formula	space group	case	functional	remark	result	expt.
ordered Ga0.5Al0.5As	R-3m	-	DFT-PBEsol	-	D(E) averaged from about 0.2 eV below to about 0.2 eV above EF 0.501 states/eV per atom; Fermi velocity averaged over the Fermi surface 7.377 10⁵ m/s	-
K4H3F	Pm-3m	-	DFT-PBEsol	-	static dielectric constant 7.5	-
Mo2RhCu	P4mm	-	DFT-PBE	-	computed energy gap 0.00 eV	-
CuAgIrRu	P3m1	-	DFT (r2SCAN)	-	basal-plane ρλ 5.878 10⁻¹⁶ Ω m²; ρλ along the c-axis 14.18 10⁻¹⁶ Ω m²	-
In2AlN3	I-4m2	+2.4% uniaxial strain along [001]	DFT (LDA)	-	computed Eg (direct) 0.421 eV	-
CaNi2Ge2	I4/mmm	-	DFT-PBEsol	-	D(E) averaged from about 0.2 eV below to about 0.2 eV above EF 0.613 states/eV per atom; VRH shear modulus G 41.35 GPa; Young's modulus (Voigt–Reuss–Hill average) 108.9 GPa; second-order elastic constant C11 167.5 GPa; second-order elastic constant C12 43.45 GPa; second-order elastic constant C13 79.30 GPa	-
L10 CuNi	P4/mmm	-	DFT-PBEsol	-	ρλ along the c-axis 8.669 10⁻¹⁶ Ω m²	-
rock-salt BaSe	Fm-3m	-	GW (G0W0 from PBE)	-	computed energy gap 3.07 eV	band gap = 3.7 eV
Ru3Nb2Ti	P4/mmm	-	DFT (r2SCAN)	-	formation energy from the elements -0.45 eV per atom	-
B4 ZnO	-	under biaxial strain of -0.75% in the (0001) plane	DFT-PBEsol	-	mh* (harmonic average over directions) 0.409 m₀; VRH shear modulus G 38.78 GPa; Young's modulus (Voigt–Reuss–Hill average) 107.2 GPa; second-order elastic constant C11 204.5 GPa; second-order elastic constant C12 130.0 GPa	unstrained ZnO (P63mc): shear modulus = 44.2 GPa, Young's modulus = 123 GPa (298 K, isotropic average from single-crystal elastic constants); unstrained ZnO (wurtzite, P63mc): hole mass = 0.59 m_e, C11 = 207 GPa (298 K); unstrained ZnO (zincite, P63mc): C12 = 121.1 GPa (single crystal, 298 K)
NaZnSb	P4/nmm	-1% biaxial strain in the (001) plane	DFT (LDA)	-	D(E) averaged from about 0.2 eV below to about 0.2 eV above EF 0.072 states/eV per atom	-
layered LiRhO2	R-3m	-	DFT (r2SCAN)	-	cell volume per atom 9.4 Å³ per atom	-
β-BeO	-	+1.5% [100]/[001] shear strain	Tersoff (force field)	-	E_strain 0.925 meV/atom; shear stress τ 2.490 GPa	-
Ca4S3O	Pm-3m	-	PET-MAD-S 1.6 (machine-learned potential)	-	bulk modulus K 66 GPa	-
Al3InSb4	P-43m	-	DFT-PBEsol	-	VRH shear modulus G 26.34 GPa; Young's modulus (Voigt–Reuss–Hill average) 67.40 GPa; Γ-point frequency of the computational cell's topmost phonon branch 319.9 cm^-1; mixing energy relative to AlSb and InSb in the F-43m structure 5.542 meV/atom; Poisson's ratio (Hill) 0.280; Vickers hardness (empirical model) 3.977 GPa	-
K2SrC2O6	R-3m	-	DFT (r2SCAN)	doubtful	mh* (harmonic average over directions) 2.620 m₀	-
MoTiC	I-4m2	-	DFT (r2SCAN)	-	second-order elastic constant C33 258.1 GPa; second-order elastic constant C44 91.03 GPa; orientationally averaged unscreened plasma frequency 3.074 eV; unscreened plasma energy in the basal plane 3.050 eV; ωp ∥ c 3.123 eV; ⟨ρλ⟩ (orientational average) 16.62 10⁻¹⁶ Ω m²	-
NbTaVC3	I4mm	-	DFT-PBEsol	-	bulk modulus K 319 GPa	-
ZnBeSeTe	P3m1	-	HSE06+D3(BJ)	-	computed Eg (direct) 2.417 eV	-
Sn3Ag	P-6m2	-	DFT-PBEsol	-	formation energy from the elements 0.02 eV per atom	-
TiSiO4	F-43m	-	DFT (LDA)	without LO-TO splitting	highest optical phonon frequency at Γ 1093 cm^-1	-
RbO3Cl	R3m	-	DFT (r2SCAN)	-	second-order elastic constant C33 24.17 GPa; second-order elastic constant C44 13.62 GPa; Poisson's ratio (Hill) 0.260; isotropic aggregate VP 3.405 km s⁻¹; transverse acoustic velocity vT in polycrystalline form 1.939 km s⁻¹; ΘD (elastic) 249.0 K	-
Ti2ZrHfN2	Amm2	-	PET-OMAD-S (machine-learned potential)	-	formation energy from the elements -1.44 eV per atom	-
wurtzite GaN	-	-	DFT-PBEsol	-	ΘD (elastic) 615.6 K	Debye temperature = 600 K (298 K)
antifluorite Be2C	-	-	DFT-PBEsol	-	cell volume per atom 6.7 Å³ per atom	volume = 6.77 Å³/atom (diffraction)
YScNi2Bi2	P-4m2	-	DFT-PBEsol	-	transverse acoustic velocity vT in polycrystalline form 2.519 km s⁻¹; ΘD (elastic) 303.3 K	-
B2 RuSc	Pm-3m	under biaxial strain of +0.5% in the (001) plane	DFT (r2SCAN)	-	basal-plane ρλ 6.598 10⁻¹⁶ Ω m²; ρλ along the c-axis 6.486 10⁻¹⁶ Ω m²; E_strain 0.650 meV/atom; mean in-plane stress σ∥ (positive = tensile) 1.342 GPa	-
Ta2CuAl	P4/mmm	-	DFT-PBE	-	D(E) averaged from about 0.2 eV below to about 0.2 eV above EF 0.764 states/eV per atom; Fermi velocity averaged over the Fermi surface 3.490 10⁵ m/s	-
WGeC2	P-4m2	-	DFT (r2SCAN)	-	D(E) averaged from about 0.2 eV below to about 0.2 eV above EF 0.474 states/eV per atom; Fermi velocity averaged over the Fermi surface 5.611 10⁵ m/s; orientationally averaged unscreened plasma frequency 5.872 eV; unscreened plasma energy in the basal plane 6.201 eV; ωp ∥ c 5.152 eV; ⟨ρλ⟩ (orientational average) 8.715 10⁻¹⁶ Ω m²	-
antifluorite Li2Se	Fm-3m	+1.5% biaxial strain in the (001) plane	HSE06@PBE	-	computed Eg (direct) 4.265 eV	-
rock-salt CsCl	-	-	DFT-PBEsol	-	bulk modulus K 15 GPa	CsCl (Pm-3m): bulk modulus = 18.01 GPa
Ti2MoHfN4	I-4m2	-	DFT-PBEsol	without LO-TO splitting	highest optical phonon frequency at Γ 600 cm^-1	-